First-principles data

We ran DFT-HSE06 on the (11-20) surface of GeSi3C in R-3m (3.6 Å film) and found that its WF is 4.2 eV.
When the (100) LaPdGe2Si surface in I4mm (8.9 Å slab) is calculated with HSE12s, the WF is 3.7 eV.
We ran DFT-PBEsol on the (11-20) Y4ZnC2Bi surface in P-6m2 (7.2 Å slab) and found that its WF is 2.7 eV.
We ran HISS on the (101) surface plane of Ca-Au-Ag compound CaAu4Ag2 in I4/mmm (12.8 Å slab) and found that its WF is 4.5 eV.
When the (100) surface plane of Sc2Se (scandium selenide) in Pnma (3.6 Å slab) is calculated with vdW-DF3-opt1, the WF is 3.7 eV.
When the (010) surface plane of Zr2TiN2 (zirconium titanium nitride) in C2/m (6.9 Å slab) is calculated with DFT-r2SCAN, the WF is 3.4 eV.
We ran DFT-r2SCAN on the (010) B3PAsSb surface in Cm (5.1 Å slab) and found that its WF is 5.6 eV.
When the (11-20) AlB2-type UB2 surface (10.7 Å slab) is calculated with DFT-PBEsol, the WF is 3.7 eV. In the lab, UB2 (P6/mmm) shows a work function of 3.3 eV (extrapolated to 0 K from linear high-temperature dependence).
When the (100) surface plane of Mg4NiO5 (magnesium nickel oxide) in C2/m (12.8 Å slab) is calculated with DFT-r2SCAN, the WF is 4.2 eV.
We ran DFT-HSE06 on the (10-10) surface plane of Y-Pd-Zn compound Y3Pd2Zn in P-3m1 (8.5 Å slab) and found that its WF is 3.3 eV.
When the (010) surface of Ti2TaAl3 in Cmmm (17.8 Å film) is calculated with DFT-r2SCAN, the WF is 4.0 eV.
When the (010) pyrite-type PdSe2 surface (9.0 Å slab) is calculated with vdW-DF-cx, the WF is 4.8 eV. Experiment gives PdSe2 (puckered pentagonal layered, Pbca) a work function of 4.88 eV (film, 20 layers, Kelvin probe force microscopy).
When the (100) surface plane of HfSe (hafnium selenide) in I41md (5.3 Å slab) is calculated with DFT-PBEsol, the WF is 4.1 eV.
We ran r2SCAN+D3(BJ)+SOC on the (100) surface of AgAl in C2/m (12.2 Å film) and found that its WF is 4.4 eV.
When the (010) surface plane of Nb-W-Mo compound NbW2Mo3 in Cmmm (9.5 Å slab) is calculated with DFT-PBEsol, the WF is 4.1 eV.
We ran DFT-r2SCAN on the (110) surface plane of Ti-Mo-Al compound Ti2Mo6Al in C2/m (8.3 Å slab) and found that its WF is 4.0 eV.
When the (10-10) surface plane of Pd-Ni compound PdNi5 in P-62m (7.5 Å slab) is calculated with DFT-r2SCAN, the WF is 4.2 eV.
When the (110) surface plane of Co2Hf3Si4 (cobalt hafnium silicide) in C2/m (10.7 Å slab) is calculated with DFT-r2SCAN, the WF is 3.8 eV.
When the (100) surface of Ca3PdZn8 in C2/m (13.1 Å film) is calculated with DFT-PBEsol, the WF is 3.4 eV.
We ran DFT-PBEsol on the (110) surface plane of Y5CuTe4 (yttrium copper telluride) in I4/m (6.7 Å slab) and found that its WF is 3.5 eV.
We ran BEEF-vdW on a (10-10) film of Mg2Eu (about 11 Å thick, with Ca for the outermost Eu) and found that its WF is 3.2 eV.
When the (010) surface of ZrAgAl in Cmcm (8.0 Å film) is calculated with DFT-PBEsol, the WF is 4.6 eV.
When the (100) surface plane of Ag-Al compound Ag4Al3 in Immm (4.6 Å slab) is calculated with DFT (LDA), the WF is 4.6 eV.
We ran r2SCAN+rVV10 on the (311) L12 TiCo3 surface in Pm-3m (6.4 Å slab) (remark: doubtful) and found that its WF is 4.2 eV.
When the (010) Ti3VC2N2 surface in C2/m (4.5 Å slab) is calculated with DFT-r2SCAN, the WF is 3.7 eV.
When the (100) surface of BaMg2AgGa in I4mm (4.7 Å film) is calculated with DFT-PBEsol, the WF is 2.7 eV.
We ran DFT-r2SCAN on Si substituting for Ga (site 1 of 3) in a sheet of InGa3Se4 (16.7% Si) (remark: doubtful) and found that its WF is 3.9 eV.
We ran DFT-r2SCAN on the (11-20) surface plane of Sc-Pt-Ni compound Sc4PtNi3 in R-3m (11.2 Å slab) and found that its WF is 3.6 eV.
We ran DFT-r2SCAN on a (110) film of VIr8 (about 11 Å thick ({100} on the underlying cubic axes)) and found that its WF is 5.3 eV.
When the (110) surface plane of CoCr2Se4 (cobalt chromium selenide) in C2/m (6.8 Å slab) is calculated with r2SCAN+rVV10, the WF is 5.1 eV.
When the (100) surface of In5N2P2Sb in I-4m2 (7.8 Å film) is calculated with vdW-DF3-opt2, the WF is 4.4 eV.
We ran HSE06+D3(BJ) on a two-dimensional crystal of NbTe3 (niobium telluride) in Cmcm (2-layer slab) (remark: doubtful) and found that its WF is 5.0 eV.